Calculated properties

PET-OMAD-S (machine-learned potential) predicts that CaBe₂Ge₂ [P4/nmm] has a volume of 15.5 Å³ per atom. Experimentally, it has a volume of 16.03 Å³/atom (diffraction).

r2SCAN predicts that β′-MgAg (110) (13.9 Å film) (remark: doubtful: it includes the strain energy of another functional's geometry) has a surface energy of 0.96 J/m².

r2SCAN gives CsAlBr₄ [Pnma] a calculated smallest direct gap of 4.925 eV.

PET-OMat-S (machine-learned potential) predicts that the (001) surface of BaNiS2 [P4/nmm] (8.8 Å film) has a surface energy of 0.23 J/m².